Computed values

According to GGA-PBEsol, epsilon-FeSi [P213] has a bulk elastic modulus of 240 GPa. When it is measured, the bulk modulus is 168.9 GPa (ultrasonic interferometry with synchrotron X-rays).
At the GGA-PBEsol level, InP (at 2 GPa) shows a bulk elastic modulus of 76 GPa. When InP (F-43m) at ambient pressure is measured, the bulk modulus is 72.5 GPa.